Calculated properties

| Formula | Symmetry | Method | Remark | Result | measured |
|---|---|---|---|---|---|
| Ge3Sn | P-3m1, no. 164 | DFT-PBEsol | without LO-TO splitting | highest zone-center phonon frequency 274 cm-1 | - |
| 4H-tin(IV) sulfide | - | PBE+D3(BJ) | - | static dielectric constant 15 | SnS2 (P-3m1): static permittivity = 6.2 (along c) |